Formula & Space group & Case & Theory & Remark & Ionization energy [eV] & measured \\
\hline
Mo3S5Se & Cm & 2D slab, 2 layers thick & PBE+D3(BJ) & doubtful & 5.51 & - \\
(110) chalcopyrite copper gallium sulfide surface & - & film thickness 3.8 Å & PBE & - & 5.75 & - \\
indium(I) iodide & - & film, in (001) orientation,, ~12 Å thick, outermost In replaced by K & RPBE+D3 & - & 4.04 & - \\
WSSe & - & neutral vacancy on the S sublattice in a sheet, supercell of 36 atoms & PBE & doubtful & 5.01 & - \\
(0001) rhombohedral yttrium oxyfluoride surface & R-3m & film thickness 6.3 Å & PBEsol & - & 6.39 & - \\
Ge4H & - & 2D slab, outermost H replaced by Br & r2SCAN & - & 5.61 & - \\
(100) B3Al2As5 surface & C2 & film thickness 4.1 Å & PBE & - & 4.53 & - \\
(001) θ-alumina surface & - & film thickness 16.5 Å & PBE & - & 6.56 & - \\
SnSSe & P2/m & sheet, 2 layers & optB88-vdW & - & 6.33 & - \\
β-tellurium dioxide & Pbca & 2D slab, 1 monolayer & PBEsol+D3(BJ) & - & 5.62 & - \\
(11-20) ZnSnAsSb surface & R3m & film thickness 10.6 Å & PBE+D3(BJ) & - & 4.80 & - \\
bismuth telluroiodide & P3m1 & 2D slab, 3 layers thick & PBE+D3(BJ) & doubtful & 5.86 & - \\
(10-10) NaLaTe2 surface & R-3m & film thickness 7.9 Å & vdW-DF-C09 & - & 5.15 & - \\
(010) P2Te3 surface & Pnma & film thickness 5.8 Å & PBEsol & - & 4.81 & - \\
GaIn3As4 & R3m & (11-20) surface, 8.6 Å film & PBE & - & 4.93 & - \\
H2ZnO2 & P-3m1 & sheet, 4 layers & PBEsol+D3(BJ)+U & - & 4.00 & - \\
CdZn4Se5 & I-4m2 & (100) surface, 8.0 Å film & PBEsol+D3(BJ) & - & 5.56 & - \\
(11-20) AuGaSeTe surface & R3m & film thickness 4.3 Å & PBEsol & - & 5.46 & - \\
CdSnS2 & R3m & 2D slab, 3 layers thick & revTPSS & doubtful & 6.21 & - \\
(110) rock-salt lead selenide surface & Fm-3m & film thickness 17.5 Å & PBEsol & - & 4.69 & - \\
(110) cubic aluminum nitride surface & F-43m & film thickness 6.2 Å & RPBE & - & 5.53 & AlN (P63mc): ionisation energy 9.5 eV (air-exposed epitaxial film, unchanged after sputter and anneal, synchrotron ARUPS) \\
LaOBiS2 & P4/nmm & sheet, 1 layer & r2SCAN+D3(BJ) & - & 5.28 & - \\
(100) Mg3Zn2O5 surface & C2/m & film thickness 17.3 Å & PBEsol & - & 4.18 & - \\
rhombohedral germanium selenide & - & 2D slab, 1 monolayer & rev-vdW-DF2 & doubtful & 6.23 & GeSe (orthorhombic layered, Pnma): ionisation energy 5.48 eV (XPS) \\